DFT results

GGA-PBEsol run on TiMn3Ir2Al2 in P-4m2, V substituting for Ti, 1 in 4 (remark: doubtful) finished: lattice constant a = 4.160 angstrom, lattice parameter c = 5.886 angstrom, average distance from the dopant site to its 8 nearest neighbors = 2.540 angstrom, lattice volume change on a per-atom basis = -0.752 %
GGA-PBEsol run on monoclinic silver carbonate, point defect Ga_Ag, 1 in 12 finished: lattice constant a = 3.217 angstrom, unit cell dimension b = 9.601 angstrom, lattice parameter c = 4.874 angstrom, average distance from the dopant site to its 3 nearest neighbors = 2.029 angstrom, lattice volume change on a per-atom basis = 0.912 %
r2SCAN+D3(BJ) run on Ta2WVS8 in P3m1, Sb substituting for S (site 6 of 8), 1 in 24 finished: lattice constant a = 3.266 angstrom, lattice parameter c = 24.61 angstrom, average distance from the dopant site to its 3 nearest neighbors = 2.766 angstrom, lattice volume change on a per-atom basis = 1.636 %
r²SCAN run on Sc3Cu4Ge4 in No. 12, point defect Zr_Sc (6-fold site), 1 in 9 finished: lattice constant a = 7.641 angstrom, unit cell dimension b = 13.26 angstrom, lattice parameter c = 4.007 angstrom, average distance from the dopant site to its 6 nearest neighbors = 2.846 angstrom, lattice volume change on a per-atom basis = -0.159 %
HSE run on AcCuOSe in No. 129 finished: lattice constant a = 4.166 angstrom, lattice parameter c = 9.001 angstrom, D_calc = 8.196 g/cm^3, mean nearest-neighbour distance = 2.494 angstrom, average distance from Se to its 4 nearest neighbors = 2.537 angstrom
r²SCAN run on HfCoNiIn in No. 216, point defect Fe_Ni, 1 in 8 finished: lattice constant a = 6.255 angstrom, average distance from the dopant site to its 8 nearest neighbors = 2.687 angstrom, lattice volume change on a per-atom basis = -0.143 %
r²SCAN run on Hg2Zn2S3Te in No. 156 finished: lattice constant a = 4.080 angstrom, lattice parameter c = 13.73 angstrom, D_calc = 6.341 g/cm^3, mean nearest-neighbour distance = 2.457 angstrom, minimum nearest-neighbour distance = 2.318 angstrom
r2SCAN+rVV10 run on AgNCO in P21/m, Br substituting for C, 1 in 8 finished: lattice constant a = 3.384 angstrom, unit cell dimension b = 6.081 angstrom, lattice parameter c = 5.553 angstrom, average distance from the dopant site to its 2 nearest neighbors = 1.750 angstrom, lattice volume change on a per-atom basis = 1.675 %
GGA-PBEsol run on CsGaBiH in No. 156 finished: lattice constant a = 4.533 angstrom, lattice parameter c = 6.519 angstrom, D_calc = 5.906 g/cm^3, mean nearest-neighbour distance = 2.214 angstrom, minimum nearest-neighbour distance = 1.641 angstrom
r²SCAN run on SrCo2Ga2 in No. 139 finished: lattice constant a = 4.169 angstrom, lattice parameter c = 10.29 angstrom, D_calc = 6.405 g/cm^3, mean nearest-neighbour distance = 2.526 angstrom, minimum nearest-neighbour distance = 2.330 angstrom
r²SCAN run on delafossite ScCuO2 in R-3m finished: lattice constant a = 3.216 angstrom, lattice parameter c = 17.03 angstrom [observed: a = 3.216, c = 17.089 Å (diffraction)]
GGA-PBEsol run on BaMnFeP2 in No. 119 finished: lattice constant a = 3.790 angstrom, lattice parameter c = 12.14 angstrom
r²SCAN run on SnGe3O8 in No. 10 finished: lattice constant a = 4.485 angstrom, unit cell dimension b = 2.958 angstrom, lattice parameter c = 9.020 angstrom
GGA-PBEsol run on VPdNi4 in No. 216, point defect Au_Pd, 1 in 4 finished: lattice constant a = 6.521 angstrom, average distance from the dopant site to its 16 nearest neighbors = 2.752 angstrom, lattice volume change on a per-atom basis = 0.684 %
r²SCAN run on LaTi15Ni8 in No. 44 finished: lattice constant a = 8.015 angstrom, unit cell dimension b = 8.046 angstrom, lattice parameter c = 11.37 angstrom
r²SCAN run on ZrRuRh2 in No. 123 finished: lattice constant a = 3.940 angstrom, lattice parameter c = 3.923 angstrom, D_calc = 10.86 g/cm^3, mean nearest-neighbour distance = 2.780 angstrom, average distance from Rh to its 12 nearest neighbors = 2.782 angstrom
rVV10 run on trigonal selenium, point defect Mn_Se, 5.56% Mn finished: lattice constant a = 4.169 angstrom, lattice parameter c = 5.054 angstrom, average distance from the dopant site to its 2 nearest neighbors = 2.489 angstrom, lattice volume change on a per-atom basis = -4.835 %
r²SCAN run on FePt2Zn in No. 123 finished: lattice constant a = 2.796 angstrom, lattice parameter c = 7.178 angstrom
r²SCAN run on AuCoS2 in No. 194 finished: lattice constant a = 3.356 angstrom, lattice parameter c = 13.82 angstrom
GGA-PBEsol run on PbSnSe2 in No. 129, point defect Cl_Se (next to 1 Pb and 5 Sn), 12.5% Cl finished: lattice constant a = 4.289 angstrom, lattice parameter c = 12.08 angstrom, average distance from the dopant site to its 6 nearest neighbors = 3.061 angstrom, lattice volume change on a per-atom basis = 1.883 %
r²SCAN run on Mg2ScNi9 in R-3m, Li substituting for Mg, 1 in 6 finished: lattice constant a = 4.729 angstrom, lattice parameter c = 23.36 angstrom, average distance from the dopant site to its 15 nearest neighbors = 2.806 angstrom, lattice volume change on a per-atom basis = -0.448 %
GGA-PBEsol run on MnFe3Co, (010) slab, about 8 Å thick (on the ordered crystal's own axes) finished: lattice constant a = 2.406 angstrom, unit cell dimension b = 11.51 angstrom, mean nearest-neighbour distance = 2.378 angstrom, separation of the outermost nuclei along the surface normal = 5.966 angstrom
r²SCAN run on In2Al5Sb7 in No. 119, point defect Cd_Al (site 3 of 3), 1 in 10 finished: lattice constant a = 4.441 angstrom, lattice parameter c = 44.43 angstrom, average distance from the dopant site to its 4 nearest neighbors = 2.795 angstrom, lattice volume change on a per-atom basis = 0.978 %
GGA-PBEsol run on La2Ir4CoAs3 in P-4m2 finished: lattice constant a = 4.191 angstrom, lattice parameter c = 10.13 angstrom
GGA-PBEsol run on Pb8Sn2Se5Te5 in No. 1 finished: lattice constant a = 4.412 angstrom, unit cell dimension b = 7.644 angstrom, lattice parameter c = 18.21 angstrom
r²SCAN run on Ti2RhGa3 in No. 194, point defect Si_Ga (11-fold site), 1 in 18 finished: lattice constant a = 4.302 angstrom, lattice parameter c = 11.35 angstrom, average distance from the dopant site to its 11 nearest neighbors = 2.740 angstrom, lattice volume change on a per-atom basis = -0.436 %
r²SCAN run on Na3TlI4 in No. 65 finished: lattice constant a = 9.439 angstrom, unit cell dimension b = 13.28 angstrom, lattice parameter c = 4.656 angstrom
r²SCAN run on Li2Tl in No. 63, point defect Ag_Tl, 1 in 12 finished: lattice constant a = 4.674 angstrom, unit cell dimension b = 10.14 angstrom, lattice parameter c = 4.740 angstrom, average distance from the dopant site to its 14 nearest neighbors = 3.071 angstrom, lattice volume change on a per-atom basis = -1.146 %
r²SCAN run on Hg3Zn5S3Se5 in P3m1, Ga substituting for Hg (next to 4 S), 1 in 9 finished: lattice constant a = 4.055 angstrom, lattice parameter c = 26.77 angstrom, average distance from the dopant site to its 4 nearest neighbors = 2.307 angstrom, lattice volume change on a per-atom basis = -0.254 %
r²SCAN run on rhombohedral nickel carbide, point defect Ta_Ni, 16.7% Ta finished: lattice constant a = 4.615 angstrom, lattice parameter c = 13.54 angstrom, average distance from the dopant site to its 2 nearest neighbors = 2.148 angstrom, lattice volume change on a per-atom basis = 9.423 %
r²SCAN run on B11 TiAu in No. 129 finished: lattice constant a = 3.326 angstrom, lattice parameter c = 6.087 angstrom [observed: a = 3.33 Å (TiCu type (B11), room-temperature phase)]
r²SCAN run on Ga3Al3B2P8 in No. 160 finished: lattice constant a = 3.712 angstrom, lattice parameter c = 73.40 angstrom